Simulation summary

Al3BN4 in P-43m | MACE-MPA-0 (machine-learned potential) | volume 9.5 Å³/atom
Ta3NbSi4C8 in P3m1 | SCAN (remark: doubtful: it includes the strain energy of another functional's geometry) | formation energy -0.05 eV/atom
Ga2Al2SiO8 in #12 | GGA-PBE | formation energy -2.47 eV/atom
Ca2Au2Pb in P4/mbm, (100) surface, 7.8 Å film | PET-MAD-S 1.6 (machine-learned potential) | surface energy 0.81 J/m2
LaYO3(11-20) slab in #156, 5.7 Å thick | GGA-PBE | ionization energy 3.84 eV
CoNi2Si6 in #71, manganese dopant on a cobalt site (Mn_Co), 1 of 4 replaced | r2SCAN meta-GGA | density of states within about 0.4 eV of the Fermi level 0.188 states/eV per atom
fluorite CdF2 in #225 | PET-MAD-S 1.6+D3(BJ) (machine-learned potential) | volume 12.9 Å³/atom; vs measured: volume = 13.03 Å³/atom (diffraction)
ordered W0.5Mo0.5Si2 in #12, neutral silicon on the tungsten site (Si_W), periodic cell with 36 atoms | GGA-PBEsol | mean outward shift of the defect site's first shell of neighbours 0.028 Å | largest shift of a host atom 0.046 Å
α-Si3N4, carbon dopant on a nitrogen site (C_N) (site 2 of 4), 1 of 16 replaced | revPBE (remark: doubtful: it includes the strain energy of another functional's geometry) | substitution energy 3.12 eV
3C-SiC, boron dopant on a carbon site (B_C), 1 of 16 replaced | GGA-PBEsol | lattice constant a 4.379 Å | mean distance from the doped site to its 4 nearest neighbours 1.942 Å | change in volume per atom 1.390 %
Ba3Al2Si2 in #71 | GGA-PBEsol | volume 30.4 Å³/atom; vs measured: volume = 29.86 Å³/atom (diffraction)
W2CoB2 in #71 | GGA-PBEsol | formation energy -0.53 eV/atom